Computed values

Formula, Symmetry, Case, experiment, Functional, Remark, Result
tetragonal V4FeAl, P4/mcc, -, -, DFT (PBE), -, magnetic moment per atom 0.0 Bohr magnetons per atom
Co8GeSi7, R3, -, -, DFT (PBE), -, unit cell dimension a 6.293 Å; unit cell dimension c 15.48 Å; theoretical density 6.951 g/cc; average distance from each atom to its closest neighbor 2.319 Å
monoclinic HfMo4N5, C2/m, -, -, DFT (PBEsol), -, density of states within about 0.2 eV of the Fermi energy 0.372 states/eV per atom
LuAuSn, F-43m, -, volume = 23.58 Å³/atom (diffraction), MACE-MPA-0 (machine-learned potential), -, V/N 24 Å³/atom
cubic PbMn3V4O12, Im-3, -, -, MACE-MPA-0 (machine-learned potential), -, lowest zone-centre optic mode frequency (negative when imaginary) -236.0 cm⁻¹
orthorhombic Ba3Ti2O7, Fmm2, +2% biaxial (001) strain at constant perpendicular cell length, -, PET-MAD-S 1.6 (machine-learned potential), -, total energy per atom referenced to zero strain 9.086 meV atom⁻¹; average in-plane stress (σ_xx + σ_yy)/2 (tensile > 0) 4.735 GPa
rhombohedral ordered In0.5Ga0.5P0.75As0.25, R3m, -, -, WC, -, calculated minimum direct band gap 0.268 eV
monoclinic ordered Hg0.2Zn0.8S0.6Se0.4, Cm, "(0001) biaxial strain, ε = -2%", -, WC, doubtful: the gap is so narrow that the bands may be crossed or inverted, calculated minimum direct band gap 0.086 eV